{"compound": "BiGaBa2Sb", "space_group": "#59", "method": "r²SCAN+rVV10", "C_abs/V of a small sphere in water (400–700 nm) [μm²/μm³]": 15, "C_abs/V of a small sphere in water (700–1350 nm) [μm²/μm³]": 6.5}
{"compound": "InTl3Rb2Br6", "space_group": "#12", "method": "r²SCAN+rVV10", "principal component of the electric field gradient at the rubidium site [×10²¹ V/m²]": -0.39, "asymmetry parameter of the electric field gradient at Rb": 0.35, "Rb quadrupolar coupling constant C_Q (absolute value) [MHz]": 1.25, "highest-frequency Rb NQR line [MHz]": 0.635, "principal component of the electric field gradient at the indium site [×10²¹ V/m²]": -0.81, "asymmetry parameter of the electric field gradient at In": 0.20}
{"compound": "Fr3Sn2Br9", "space_group": "P-3m1", "method": "r²SCAN+rVV10", "colour parameter L*": 38, "redness (a*)": -9, "CIELAB b* (+ yellow, − blue)": -1, "C* (CIELAB color)": 9}
{"compound": "Ta2La3As2N4", "space_group": "#139", "method": "DFT (r2SCAN)", "optical dielectric constant (real part, 633 nm)": 14, "Im(ε) at 633 nm": 13}
{"compound": "KH2F8As", "space_group": "#12", "method": "r²SCAN shifted to the HSE06 gap", "refractive index n_b at 589 nm": 1.34, "index of refraction at 589 nm along a principal axis tilted 4° from a": 1.35, "principal refractive index at 589 nm (axis nearly normal to the ab plane)": 1.38}
{"compound": "C7H6Cl2N2O", "space_group": "P21/c", "method": "r²SCAN+rVV10", "energy above hull (E_hull) [meV per atom]": 325, "cohesive energy [eV/atom]": 4.77, "theoretical density [g/cc]": 1.68}
{"compound": "Al3GaIrCa", "space_group": "#51", "method": "DFT (r2SCAN)", "interband part of Im ε(ω) at a photon energy of 3 eV": 20, "interband part of Im ε(ω) at a photon energy of 5 eV": 7.6}
{"compound": "ZrSc3", "space_group": "#187", "method": "DFT (r2SCAN)", "electronic density of states at the Fermi level N(E_F) [per eV per atom]": 0.90}
{"compound": "Mo6O11", "space_group": "#2", "method": "r²SCAN+U", "molybdenum 4d occupation number per atom": 3.9, "E_F-referenced center of mass of the occupied Mo 4d partial DOS [eV]": -3.93, "oxygen 2p occupation number per atom": 4.9, "E_F-referenced center of mass of the occupied O 2p partial DOS [eV]": -4.76}
{"compound": "Sr6CdZrB6O18", "space_group": "#148", "method": "DFT (r2SCAN)", "nearest-neighbour B–O distance [angstrom]": 1.36, "nearest-neighbour Zr–O distance [angstrom]": 2.07, "nearest-neighbour Cd–O distance [angstrom]": 2.34, "nearest-neighbour Sr–O distance [angstrom]": 2.48}
{"compound": "Ru3Ta2Ti", "space_group": "#123", "method": "DFT (r2SCAN)", "nearest-neighbour Ti–Ru distance [angstrom]": 2.66, "nearest-neighbour Ta–Ru distance [angstrom]": 2.73}
{"compound": "C8H5NO", "space_group": "P21/c", "method": "hybrid DFT (HSE06)", "theoretical bandgap [eV]": 3.90, "experimental value": "C8H5NO (P21/c): optical gap = 1.7 eV (film, UV-vis absorption edge)"}